Computed values

Crystal; Space group; System; Functional; Remark; Result; experiment
rhombohedral Al4C3; -; at 5 GPa; DFT (PBE); -; electron effective mass 0.35 electron masses; -
TiHfCN; P4/mmm; -; PET-OMat-S (machine-learned potential); -; lowest optical phonon at the zone centre (negative if imaginary) 222.1 cm⁻¹; -
Al3InSb4; P-43m; -; DFT (PBEsol); -; "density 4.640 g/cm³; mean distance to the nearest neighbour 2.694 Å; lattice constant a 6.252 Å; mean distance from Al to its 4 nearest neighbours 2.680 Å; mean distance from In to its 4 nearest neighbours 2.793 Å"; -
B6P; R-3m; -1.2% biaxial strain in the (0001) plane; r2SCAN meta-GGA; doubtful; hole mass (harmonic mean over directions) 0.617 m_e; -
zinc-blende InP; -; +0.75% biaxial strain in the (111) plane; HSE06@PBE; -; theoretical band gap 1.2 eV; unstrained InP (F-43m): band gap = 1.35 eV (300 K)
rhombohedral BaTiO3; R3m; -; DFT (PBEsol); without LO-TO splitting; highest zone-center phonon 513 cm⁻¹; highest zone-centre phonon = 522 cm⁻¹ (single crystal, Raman scattering)
ZrWAlC; P63mc; -; WC; -; density of states within about 0.2 eV of the Fermi level 0.455 states/eV per atom; -
rutile-type IrO2; -; -; DFT (PBEsol); -; "lattice constant a 4.471 Å; lattice constant c 3.154 Å; density 11.81 g/cm³; mean distance to the nearest neighbour 1.953 Å; shortest distance from O to its first shell of neighbours 1.953 Å; longest distance from O to its first shell of neighbours 1.987 Å"; a = 4.51, c = 3.15 Å (rutile), density = 11.7 g/cm³ (tetragonal, 298 K)